DFT results

r2SCAN meta-GGA predicts that La8Ge5P (#82) has a V/N of 29.0 Å³/atom.

r2SCAN+rVV10 gives AgInHfTe3 (Cmcm) a V/N of 28.2 Å³/atom.

r2SCAN meta-GGA gives intermetallic Nb6AlSn (#200) a V/N of 18.0 Å³/atom.

r2SCAN+rVV10 gives NiIn2Te4 (P1) a V/N of 32.0 Å³/atom.

r2SCAN meta-GGA gives intermetallic ZrNbCo (#74) a V/N of 17.0 Å³/atom.

r2SCAN+rVV10 predicts that the francium lanthanum silver bromide Fr2LaAgBr6 (#225) has a V/N of 37.4 Å³/atom.

r2SCAN meta-GGA predicts that the lithium titanium phosphide Li5TiP3 (#15) has a V/N of 16.6 Å³/atom.

r2SCAN+rVV10 predicts that La[B(OH)4](SO4)·H2O (#2) has a V/N of 9.8 Å³/atom.

r2SCAN meta-GGA gives intermetallic La2Cu3Ga (#44) a V/N of 21.7 Å³/atom.

r2SCAN+rVV10 gives the rubidium barium calcium chloride Rb2BaCaCl6 (#14) a V/N of 32.7 Å³/atom.

In the lab, Zn2SiO4 (Imma) shows a volume of 9.90 Å³/atom (diffraction). r2SCAN meta-GGA predicts that Zn2SiO4-V (Imma) has a V/N of 9.9 Å³/atom.

r2SCAN meta-GGA gives intermetallic Ca2NiRuSn4 (#38) a V/N of 21.8 Å³/atom.

r2SCAN+rVV10 gives intermetallic La4Cu3Bi8 (#115) a V/N of 27.9 Å³/atom.

r2SCAN meta-GGA predicts that intermetallic Ni2IrZn8 (#65) has a V/N of 13.7 Å³/atom.

r2SCAN+rVV10 predicts that TlNpSe2F (#11) has a V/N of 27.9 Å³/atom.

r2SCAN+U predicts that the potassium plutonium bromide K2PuBr5 (#62) has a V/N of 32.5 Å³/atom.

r2SCAN meta-GGA gives intermetallic TiV5Mo2 (#139) a V/N of 14.3 Å³/atom.

As measured, HfV2 (Fd-3m) has a volume of 16.54 Å³/atom (diffraction). r2SCAN meta-GGA predicts that intermetallic HfV2 (#98) has a V/N of 16.8 Å³/atom.

r2SCAN meta-GGA predicts that Ba2PaO4 (Pbam) has a V/N of 18.6 Å³/atom.

r2SCAN+U gives the cadmium indium vanadium fluoride CdInVF6 (#5) a V/N of 17.4 Å³/atom.

r2SCAN meta-GGA gives the sodium strontium mercury fluoride Na2SrHgF8 (#10) a V/N of 14.1 Å³/atom.

r2SCAN meta-GGA gives intermetallic TiPtZn2 (#216) a V/N of 14.5 Å³/atom.

r2SCAN meta-GGA predicts that the scandium manganese copper carbide Sc4Mn2Cu3C3 (#15) has a V/N of 14.0 Å³/atom.

r2SCAN meta-GGA gives Sc3SiN (Pm-3m) a V/N of 16.2 Å³/atom.

r2SCAN+rVV10 predicts that AgSeO4 (#14) has a V/N of 12.8 Å³/atom.

Measurements on NbMnSi (P-62m) find a volume of 14.07 Å³/atom (diffraction). r2SCAN meta-GGA gives the niobium manganese silicide NbMnSi (#62) a V/N of 14.1 Å³/atom.

r2SCAN meta-GGA gives intermetallic YIrAl4 (#51) a V/N of 18.1 Å³/atom.

r2SCAN+rVV10 predicts that the strontium indium phosphide SrInP (#156) has a V/N of 28.1 Å³/atom.

r2SCAN meta-GGA gives FeRu3Si2 (P4/mmm) a V/N of 12.6 Å³/atom.

r2SCAN meta-GGA predicts that calcium nitride fluoride (#160) has a V/N of 15.6 Å³/atom.

r2SCAN+rVV10 predicts that the potassium promethium neptunium sulfide K3Pm3NpS8 (#166) has a V/N of 28.6 Å³/atom.

r2SCAN+U gives CuMgAs2O7 (P21/c) a V/N of 12.0 Å³/atom.